NbP (No. 194) was studied in PET-OMAD-S (machine-learned potential), where its Voigt–Reuss–Hill shear modulus equals 104.3 GPa, its Hill Young's modulus E_H equals 262.0 GPa, its elastic modulus C11 equals 237.6 GPa, its elastic modulus C12 equals 113.7 GPa, its elastic modulus C13 equals 149.3 GPa and its elastic modulus C33 equals 361.3 GPa. zinc-blende BP (F-43m) was studied in PBE, where its Voigt–Reuss–Hill shear modulus equals 162.5 GPa, its Hill Young's modulus E_H equals 365.0 GPa, its elastic modulus C11 equals 339.1 GPa, its elastic modulus C12 equals 72.37 GPa and its elastic modulus C44 equals 185.5 GPa. Experimentally, it has a shear modulus of 136 GPa, a Young's modulus of 324 GPa, a C11 of 315 GPa (293 K), a C12 of 100 GPa (zincblende, 298 K, Brillouin scattering) and a C44 of 160 GPa (293 K). Within MACE-MPA-0 (machine-learned potential), MnFePtNi (No. 47) is found to have a Voigt–Reuss–Hill shear modulus of 89.63 GPa, a Hill Young's modulus E_H of 231.1 GPa, a Poisson's ratio (Hill) of 0.289, an isotropic aggregate V_P of 5.119 km/s, a transverse wave speed c_T in a polycrystalline solid of 2.787 km/s and an elastic Debye temperature θ_D of 392.5 K. Within PET-OMAD-S (machine-learned potential), In4Al2Sb3As3 (No. 25) is found to have a Voigt–Reuss–Hill shear modulus of 23.54 GPa and a Hill Young's modulus E_H of 61.04 GPa. NiRu2 (I4/mmm) was studied in MACE-MPA-0 (machine-learned potential), where its Voigt–Reuss–Hill shear modulus equals 130.9 GPa, its Hill Young's modulus E_H equals 334.5 GPa, its elastic modulus C11 equals 448.1 GPa, its elastic modulus C12 equals 125.1 GPa, its elastic modulus C13 equals 188.5 GPa and its elastic modulus C33 equals 360.0 GPa. rutile TiO2 (P42/mnm) was studied in PBEsol, where its Voigt–Reuss–Hill shear modulus equals 110.2 GPa, its Hill Young's modulus E_H equals 284.5 GPa, its elastic modulus C11 equals 275.2 GPa, its elastic modulus C12 equals 197.7 GPa and its elastic modulus C13 equals 160.9 GPa. When it is measured, the shear modulus is 111 GPa (rutile), the Young's modulus is 284.2 GPa (rutile, polycrystal, 298 K), the C11 is 267.4 GPa (rutile, single crystal), the C12 is 176 GPa (rutile, single crystal, 293 K) and the C13 is 147 GPa (single crystal, 300 K). Co2FeAl (Fm-3m) was studied in SevenNet-0 (machine-learned potential), where its Voigt–Reuss–Hill shear modulus equals 61.26 GPa, its Hill Young's modulus E_H equals 165.5 GPa, its elastic modulus C11 equals 228.8 GPa, its elastic modulus C12 equals 163.4 GPa, its elastic modulus C44 equals 93.12 GPa and its Poisson's ratio (Hill) equals 0.351. HfNb2Si3 (Cmmm) was studied in PET-OMAD-S (machine-learned potential), where its Voigt–Reuss–Hill shear modulus equals 54.54 GPa, its Hill Young's modulus E_H equals 146.5 GPa, its Poisson's ratio (Hill) equals 0.343, its isotropic aggregate V_P equals 5.428 km/s, its transverse wave speed c_T in a polycrystalline solid equals 2.654 km/s and its elastic Debye temperature θ_D equals 352.0 K. Within PET-OMAD-S (machine-learned potential), PbNbO3 (No. 221) is found to have a Voigt–Reuss–Hill shear modulus of 57.15 GPa, a Hill Young's modulus E_H of 154.8 GPa, an elastic modulus C11 of 334.3 GPa, an elastic modulus C12 of 98.07 GPa, an elastic modulus C44 of 33.49 GPa and a Poisson's ratio (Hill) of 0.354. CsCdAs3O6 (No. 146) was studied in MACE-MPA-0+D3(BJ) (machine-learned potential), where its Voigt–Reuss–Hill shear modulus equals 6.37 GPa, its Hill Young's modulus E_H equals 17.35 GPa, its elastic modulus C11 equals 20.21 GPa, its elastic modulus C12 equals 17.50 GPa, its elastic modulus C13 equals 15.25 GPa and its elastic modulus C33 equals 73.67 GPa. Within MACE-MPA-0+D3(BJ) (machine-learned potential), Mg2TiSiO6 (No. 8) is found to have a Voigt–Reuss–Hill shear modulus of 63.22 GPa, a Hill Young's modulus E_H of 168.2 GPa, a Poisson's ratio (Hill) of 0.330, an isotropic aggregate V_P of 8.205 km/s, a transverse wave speed c_T in a polycrystalline solid of 4.133 km/s and an elastic Debye temperature θ_D of 642.7 K. Hf3Zr2O4N (No. 160) was studied in SevenNet-l3i5 (machine-learned potential), where its Voigt–Reuss–Hill shear modulus equals 50.71 GPa, its Hill Young's modulus E_H equals 143.1 GPa, its elastic modulus C11 equals 328.0 GPa, its elastic modulus C12 equals 206.1 GPa, its elastic modulus C13 equals 256.6 GPa and its elastic modulus C33 equals 329.6 GPa.